DFT results

Q: What does GGA-PBEsol give for Mg₆SbP₂As (C2/m, No. 12)?
A: The density is 2.873 g/cm³, the mean distance to the nearest neighbour is 2.610 Å, the lattice constant a is 8.421 Å, the lattice constant b is 9.022 Å, the lattice constant c is 6.167 Å and the β of the conventional cell is 93.58 °.

Q: What does r²SCAN give for In5GaAl4As2Sb8 (C2)?
A: The density is 5.074 g/cm³, the mean distance to the nearest neighbour is 2.667 Å, the lattice constant a is 6.268 Å, the lattice constant b is 31.25 Å, the lattice constant c is 6.267 Å and the β of the conventional cell is 90.16 °.

Q: What does GGA-PBE give for CoAu (P4/mmm, No. 123)?
A: The density is 14.56 g/cm³, the mean distance to the nearest neighbour is 2.732 Å, the mean distance from Au to its 12 nearest neighbours is 2.744 Å and the mean distance from Co to its 12 nearest neighbours is 2.744 Å.

Task: estimate the r²SCAN result for Na₂PdI₂Br₄ (I4/mmm, No. 139).
Answer: density 4.112 g/cm³, mean distance to the nearest neighbour 2.818 Å, lattice constant a 8.202 Å, lattice constant c 8.713 Å and mean distance from Na to its 8 nearest neighbours 3.654 Å

Q: What does GGA-PBEsol give for Sc₈AlInN₁₀ (P4/m, No. 83)?
A: The density is 4.799 g/cm³, the mean distance to the nearest neighbour is 2.175 Å, the lattice constant a is 7.049 Å, the lattice constant c is 4.468 Å, the mean distance from In to its 6 nearest neighbours is 2.281 Å and the mean distance from Al to its 6 nearest neighbours is 2.186 Å.

Q: What does GGA-PBEsol give for Ti₄MoWNi₂Si₈ (Cm, No. 8)?
A: The density is 6.072 g/cm³, the mean distance to the nearest neighbour is 2.371 Å, the lattice constant a is 9.536 Å, the lattice constant b is 7.098 Å, the lattice constant c is 7.561 Å and the β of the conventional cell is 119.6 °.

Task: estimate the GGA-PBEsol result for TaTiZnSi (Fmmm, No. 69).
Answer: density 9.023 g/cm³, mean distance to the nearest neighbour 2.736 Å, lattice constant a 5.525 Å, lattice constant b 7.765 Å, lattice constant c 11.06 Å and mean distance from Ti to its 12 nearest neighbours 2.755 Å

Task: estimate the GGA-PBEsol result for Mg₂Zn₃CdO₆ (Cm, No. 8).
Answer: density 5.006 g/cm³, mean distance to the nearest neighbour 1.987 Å, lattice constant a 12.05 Å, lattice constant b 3.302 Å, lattice constant c 7.809 Å and β of the conventional cell 104.6 °

Q: What does GGA-PBEsol give for SnPbSi₄Ge₆ (C222, No. 21)?
A: The density is 5.057 g/cm³, the mean distance to the nearest neighbour is 2.463 Å, the lattice constant a is 5.743 Å, the lattice constant b is 17.40 Å, the lattice constant c is 5.744 Å and the mean distance from Sn to its 4 nearest neighbours is 2.598 Å.

Q: What does GGA-PBEsol give for Sn₃PbSSe₂Te (Pmmm, No. 47)?
A: The density is 6.722 g/cm³, the mean distance to the nearest neighbour is 2.949 Å, the lattice constant a is 4.243 Å, the lattice constant b is 6.048 Å, the lattice constant c is 8.480 Å and the mean distance from Pb to its 6 nearest neighbours is 3.029 Å.

Q: What does GGA-PBE give for TiVO₄ (Cm, No. 8)?
A: The density is 3.805 g/cm³, the mean distance to the nearest neighbour is 1.832 Å, the lattice constant a is 12.23 Å, the lattice constant b is 3.710 Å, the lattice constant c is 6.552 Å and the β of the conventional cell is 107.1 °.

Q: What does GGA-PBE give for Na7W (Pm-3)?
A: The density is 2.444 g/cm³, the mean distance to the nearest neighbour is 3.044 Å, the lattice constant a is 6.164 Å, the mean distance from Na to its 12 nearest neighbours is 3.542 Å and the mean distance from W to its 12 nearest neighbours is 3.408 Å.

Task: estimate the PBE+D3(BJ) result for Bi₄Sb₄Te₅Se₇ (P2/m, No. 10).
Answer: density 7.117 g/cm³, mean distance to the nearest neighbour 2.953 Å, lattice constant a 7.250 Å, lattice constant b 4.190 Å, lattice constant c 19.46 Å and β of the conventional cell 97.23 °

Task: estimate the GGA-PBEsol result for Hf₄TlSn₂ (Cmmm, No. 65).
Answer: density 12.75 g/cm³, mean distance to the nearest neighbour 2.842 Å, lattice constant a 5.723 Å, lattice constant b 9.870 Å, lattice constant c 5.329 Å and mean distance from Tl to its 12 nearest neighbours 3.059 Å

Task: estimate the GGA-PBE result for Al₃GaN₄ (P4̄3m, No. 215).
Answer: density 3.929 g/cm³, mean distance to the nearest neighbour 1.914 Å, lattice constant a 4.437 Å, mean distance from Al to its 4 nearest neighbours 1.906 Å and mean distance from Ga to its 4 nearest neighbours 1.968 Å

Task: estimate the GGA-PBE result for SnGe₂Si (Cm, No. 8).
Answer: density 4.700 g/cm³, mean distance to the nearest neighbour 2.483 Å, lattice constant a 13.86 Å, lattice constant b 4.173 Å, lattice constant c 7.242 Å and β of the conventional cell 99.94 °

Q: What does GGA-PBEsol give for InGa3P2Sb2 (Fmm2)?
A: The density is 5.144 g/cm³, the mean distance to the nearest neighbour is 2.480 Å, the lattice constant a is 8.273 Å, the lattice constant b is 8.334 Å, the lattice constant c is 11.79 Å and the mean distance from Ga to its 4 nearest neighbours is 2.513 Å.

Q: What does GGA-PBEsol give for MnP-type PdGe?
A: The density is 9.396 g/cm³, the mean distance to the nearest neighbour is 2.484 Å, the lattice constant a is 5.716 Å, the lattice constant b is 3.568 Å, the lattice constant c is 6.205 Å and the mean distance from Ge to its 8 nearest neighbours is 2.657 Å.
Experiment gives it a = 5.8, b = 3.5 Å (powder, X-ray diffraction, on the paper's own axes).

Task: estimate the GGA-PBEsol result for SnGeF₄ (C222₁, No. 20).
Answer: density 4.449 g/cm³, mean distance to the nearest neighbour 2.015 Å, lattice constant a 6.916 Å, lattice constant b 7.170 Å, lattice constant c 8.051 Å and mean distance from Sn to its 4 nearest neighbours 2.246 Å

Q: What does GGA-PBEsol give for Pb₄TeSe₃ (Pm3̄m, No. 221)?
A: The density is 8.388 g/cm³, the mean distance to the nearest neighbour is 3.091 Å, the lattice constant a is 6.182 Å, the mean distance from Se to its 6 nearest neighbours is 3.091 Å and the mean distance from Te to its 6 nearest neighbours is 3.091 Å.

Q: What does GGA-PBE give for In3SbS4 (I-43m)?
A: The density is 4.213 g/cm³, the mean distance to the nearest neighbour is 2.676 Å, the lattice constant a is 7.767 Å and the mean distance from In to its 4 nearest neighbours is 3.174 Å.

Task: estimate the GGA-PBE result for IrRuO4 (Cmmm).
Answer: density 9.153 g/cm³, mean distance to the nearest neighbour 1.969 Å, lattice constant a 6.403 Å, lattice constant b 6.407 Å, lattice constant c 3.160 Å and mean distance from Ru to its 6 nearest neighbours 1.985 Å

Task: estimate the GGA-PBEsol result for Al₂TaNbO₈ (P2, No. 3).
Answer: density 6.317 g/cm³, mean distance to the nearest neighbour 1.894 Å, lattice constant a 4.527 Å, lattice constant b 5.439 Å, lattice constant c 4.868 Å and β of the conventional cell 91.62 °

Task: estimate the GGA-PBE result for Rh2CdGe3 (Fmm2).
Answer: density 8.717 g/cm³, mean distance to the nearest neighbour 2.644 Å, lattice constant a 5.592 Å, lattice constant b 8.880 Å, lattice constant c 8.226 Å and mean distance from Ge to its 15 nearest neighbours 3.085 Å

Task: estimate the r²SCAN result for KPbP (Imma).
Answer: density 5.500 g/cm³, mean distance to the nearest neighbour 3.190 Å, lattice constant a 6.178 Å, lattice constant b 6.414 Å, lattice constant c 8.450 Å and mean distance from Pb to its 6 nearest neighbours 3.076 Å

Q: What does GGA-PBEsol give for Sc2GaAl3N6 (C2/m)?
A: The density is 4.750 g/cm³, the mean distance to the nearest neighbour is 2.071 Å, the lattice constant a is 5.173 Å, the lattice constant b is 8.968 Å, the lattice constant c is 5.183 Å and the β of the conventional cell is 109.3 °.

Q: What does GGA-PBE give for Zr₄O₄Te₃S (R3, No. 146)?
A: The density is 6.446 g/cm³, the mean distance to the nearest neighbour is 2.349 Å, the lattice constant a is 8.469 Å, the lattice constant c is 10.50 Å, the mean distance from S to its 11 nearest neighbours is 3.055 Å and the mean distance from Te to its 11 nearest neighbours is 3.140 Å.

Q: What does GGA-PBEsol give for AlGa₃F₁₂ (Im3̄m, No. 229)?
A: The density is 3.577 g/cm³, the mean distance to the nearest neighbour is 1.866 Å, the lattice constant a is 7.553 Å, the mean distance from Al to its 6 nearest neighbours is 1.837 Å and the mean distance from Ga to its 6 nearest neighbours is 1.905 Å.

Task: estimate the PBE+D3(BJ) result for Ti₂Se₂STe (P3m1, No. 156).
Answer: density 5.346 g/cm³, mean distance to the nearest neighbour 2.545 Å, lattice constant a 3.439 Å, lattice constant c 12.54 Å, mean distance from Se to its 3 nearest neighbours 2.553 Å and mean distance from S to its 3 nearest neighbours 2.427 Å

Task: estimate the PBE+D3(BJ) result for WMo₃S₆Te₂ (Pm, No. 6).
Answer: density 6.627 g/cm³, mean distance to the nearest neighbour 2.452 Å, lattice constant a 5.557 Å, lattice constant b 3.232 Å, lattice constant c 12.83 Å and β of the conventional cell 90.04 °

Q: What does GGA-PBEsol give for rhombohedral perovskite LaAlO₃?
A: The density is 6.583 g/cm³, the mean distance to the nearest neighbour is 2.016 Å, the lattice constant a is 5.353 Å, the lattice constant c is 13.05 Å and the mean distance from Al to its 6 nearest neighbours is 1.899 Å.
In experiments on LaAlO3 (R-3c), the density is 6.532 g/cm³ (perovskite, from unit-cell volume) and a = 3.792 Å (pseudocubic perovskite, single crystal, pseudocubic cell).

Task: estimate the LDA result for Ba₂Ca₂HfTi₃O₁₂ (P4̄, No. 81).
Answer: density 6.006 g/cm³, mean distance to the nearest neighbour 2.075 Å, lattice constant a 5.499 Å, lattice constant c 7.944 Å, mean distance from Ti to its 6 nearest neighbours 1.958 Å and mean distance from Hf to its 6 nearest neighbours 2.048 Å